{"compound": "tetragonal Co2HfIn2Ir2Zr", "space_group": "P-4m2", "system": "under biaxial strain of -2.4% in the (001) plane", "method": "GGA-PBEsol", "average volume per atom [A^3/atom]": 16}
{"compound": "tetragonal Ga2MgMnRu4", "space_group": "P4/mmm", "system": "7.5 GPa", "method": "GAM", "remark": "doubtful", "average volume per atom [A^3/atom]": 14}
{"compound": "trigonal O2Si", "space_group": "P-3m1", "method": "rVV10", "average volume per atom [A^3/atom]": 10, "expt.": "O2Si (P3121): volume = 12.58 Å³/atom (diffraction)"}
{"compound": "orthorhombic Nb11Ti", "space_group": "Immm", "method": "GGA-PBEsol", "average volume per atom [A^3/atom]": 17}
{"compound": "tetragonal Si2Sn", "space_group": "I4/mmm", "method": "PET-MAD-S 1.6 (machine-learned potential)", "average volume per atom [A^3/atom]": 20}
{"compound": "tetragonal Ba3CaS4", "space_group": "I4/mmm", "method": "HSE06 hybrid DFT", "average volume per atom [A^3/atom]": 31}
{"compound": "rhombohedral AgBiTe2", "space_group": "R3m", "method": "GGA-PBEsol", "average volume per atom [A^3/atom]": 36, "expt.": "AgBiTe2 (P-3m1): volume = 29.89 Å³/atom (diffraction)"}
{"compound": "tetragonal NiRhTi4", "space_group": "P4/mmm", "method": "SevenNet-0 (machine-learned potential)", "average volume per atom [A^3/atom]": 15}
{"compound": "tausonite (O3SrTi)", "method": "DFT-LDA", "average volume per atom [A^3/atom]": 11, "expt.": "volume = 11.85 Å³/atom (diffraction)"}
{"compound": "hexagonal CaSb", "space_group": "P63/mmc", "method": "HSE06 hybrid DFT", "average volume per atom [A^3/atom]": 33}
{"compound": "orthorhombic CaCu2O3", "space_group": "Pmmn", "system": "-3% [100] uniaxial strain", "method": "PET-OMAD-S (machine-learned potential)", "average volume per atom [A^3/atom]": 12}
{"compound": "hexagonal Ga2Ge3Lu3Ni", "space_group": "P-62m", "method": "GGA-PBEsol", "average volume per atom [A^3/atom]": 18}
{"compound": "Ag4SeO5", "space_group": "I4/m", "method": "r2SCAN meta-GGA", "average volume per atom [A^3/atom]": 13}
{"compound": "triclinic Ag2AlGaSe6Zn2", "space_group": "P1", "system": "-4.5% [010] uniaxial strain", "method": "MACE-MPA-0 (machine-learned potential)", "average volume per atom [A^3/atom]": 25}
{"compound": "HfZr2Pt4Ge4", "space_group": "Immm", "method": "r2SCAN meta-GGA", "average volume per atom [A^3/atom]": 17}
{"compound": "orthorhombic CaIrPtSn4Sr", "space_group": "Amm2", "system": "under biaxial strain of +1% in the (001) plane", "method": "HISS", "average volume per atom [A^3/atom]": 23}
{"compound": "rhombohedral Nb7Ni", "space_group": "R-3m", "system": "+0.5% [11-20] uniaxial strain", "method": "GGA-PBEsol", "average volume per atom [A^3/atom]": 17}
{"compound": "rhombohedral CsSScSe", "space_group": "R3m", "method": "HSE06 hybrid DFT", "average volume per atom [A^3/atom]": 27}
{"compound": "Ca6In2O", "space_group": "Fm-3m", "method": "vdW-DF3-opt1", "average volume per atom [A^3/atom]": 26}
{"compound": "Ga3BP4", "space_group": "I-42m", "system": "at 6 GPa", "method": "MACE-MPA-0 (machine-learned potential)", "average volume per atom [A^3/atom]": 17}
{"compound": "triclinic C26H10N4", "space_group": "P-1", "system": "8 GPa", "method": "DFT-LDA", "average volume per atom [A^3/atom]": 8, "expt.": "C26H10N4 (P-1) at ambient pressure: volume = 12.45 Å³/atom (100 K, diffraction)"}
{"compound": "tetragonal AuNb8", "space_group": "I4/mmm", "system": "under biaxial strain of -2% in the (001) plane", "method": "HSE06 hybrid DFT", "average volume per atom [A^3/atom]": 17}
{"compound": "MnO2", "space_group": "I4/m", "method": "r2SCAN meta-GGA", "remark": "not the ground state", "average volume per atom [A^3/atom]": 11, "expt.": "volume = 11.43 Å³/atom (diffraction)"}
{"compound": "cubic UV2", "space_group": "Fd-3m", "system": "+3% [001] uniaxial strain", "method": "GGA-PBEsol", "average volume per atom [A^3/atom]": 16}